DFT results

r²SCAN run on Li6Zr2O7 (#15) finished: volume = 10.4 Å³/atom; vs experiment: volume = 10.46 Å³/atom (diffraction)
r²SCAN run on HfBi (#63) finished: plasma frequency = 2.39 eV, rms Fermi velocity = 3.36 ×10⁵ m/s, resistivity times mean free path = 30.6 ×10⁻¹⁶ Ω m², lowest plasma frequency = 1.96 eV, highest plasma frequency = 2.60 eV, resistivity times mean free path along best axis = 25.8 ×10⁻¹⁶ Ω m²
r2SCAN + spin-orbit coupling run on C8H10N2OS (P-1) finished: valence spin splitting = 0.00 meV, valence spin splitting coefficient α = 0.00 eV Å, conduction spin splitting = 0.00 meV, conduction spin splitting coefficient α = 0.00 eV Å
r²SCAN run on Ba2Pt3CuGa4 (P-4m2) finished: states at the Fermi level = 0.51 per eV per atom
r²SCAN run on RaGa2Sb2O7 (#155) finished: formation energy = -2.01 eV/atom
r²SCAN run on Pd2MnSn (#225) finished: states at the Fermi level per eV per atom of its element (Pd 4d) = 0.22, states at the Fermi level per eV per atom of its element (Mn 3d) = 0.28, states at the Fermi level per eV per atom of its element (Sn 5s) = 0.068, states at the Fermi level per eV per atom of its element (Sn 5p) = 0.49
r2SCAN+U run on Rb2TlUCl8 (#10) finished: nearest neighbours (U–Cl) = 2.53 Å, nearest neighbours (Tl–Cl) = 2.97 Å, nearest neighbours (Rb–Cl) = 3.09 Å
r2SCAN+rVV10 run on ordered Mg0.5Hg0.5Cl (#166) finished: energy above hull = 90 meV/atom, cohesive energy = 2.88 eV/atom, density = 4.47 g/cm³, formation energy with spin-orbit coupling = -1.562 eV/atom